Crystal	Space group	System	Theory	Remark	Result	measured
Pd5Ag4	I4/m	-	MS-PBEl	-	DOS within ~0.2 eV of EF 0.626 states/eV per atom	-
CdH2F4	Fddd	-	GLLB-SC	-	electron effective mass 0.61 m₀	-
C2H6Hg	P21/c	-	HSE06+D3(BJ)	-	calculated Eg 5.36 eV	-
Mg2RuGa	P63/mmc	-	PET-OMAD-S (machine-learned potential)	-	mean atomic volume 17.3 Å³ per atom	-
BaSrIn2P2	P-3m1	on the lattice of BaSrAg2P2	DFT-r2SCAN	-	DOS within ~0.2 eV of EF 0.165 states/eV per atom	-
Al2Ga2BP5	R3m	ordered, space group R3m, 43% unlike pairs	DFT-HSE06	-	a-axis length 3.739 Å; lattice constant c 46.16 Å; density 3.201 g/cm³; mean NN distance 2.239 Å	-
Mg2CuAs2O8	P-1	-	DFT-PBEsol	-	E_f -1.72 eV/atom	-
WMn2In	P4/mmm	-	rSCAN	-	net magnetic moment μ 1.40 μB per atom	-
BaPbAu2As2	P-3m1	(11-20) plane strained biaxially by +1.6%	M06-SX	-	DOS within ~0.2 eV of EF 0.110 states/eV per atom	-
Zr2Ti5C3N4	R3m	-	GFN1-xTB (tight binding)	doubtful: the cell isn't fully relaxed	mean atomic volume 9.9 Å³ per atom	-
ordered NbTe0.25S1.75	P3m1	[11-20]–[0001] shear strain: +2.25%	r²SCAN+D3(BJ)	-	DOS within ~0.4 eV of EF 0.520 states/eV per atom; elastic strain energy 0.467 meV/atom; shear stress σs 0.331 GPa	-
Hf4GaS8	F-43m	at the lattice parameters of Ti4GaS8	DFT-r2SCAN	-	compression modulus 112 GPa	-
Sn8S3Se4Te	P4/mmm	-	DFT-PBEsol	-	mean atomic volume 25.9 Å³ per atom	-
Cu2CdGeS3Se	Cm	-	PET-OMat-S (machine-learned potential)	-	Voigt–Reuss–Hill shear modulus 25.39 GPa; Hill-averaged Young's modulus 67.38 GPa; ν_VRH 0.327; longitudinal sound speed in the polycrystalline material 4.537 km s⁻¹; speed of sound (shear waves, polycrystal) 2.302 km s⁻¹; θD from the mean sound velocity 278.0 K	-
C18H10Cl2O2S2	P-1	at 8 GPa	rVV10	-	calculated Eg 0.99 eV	C18H10Cl2O2S2 (P-1) at ambient pressure: optical gap 2.08 eV (295 K, optical spectroscopy)
VRhPd6	P4/mmm	-	SevenNet-l3i5 (machine-learned potential)	-	mean atomic volume 15.0 Å³ per atom	-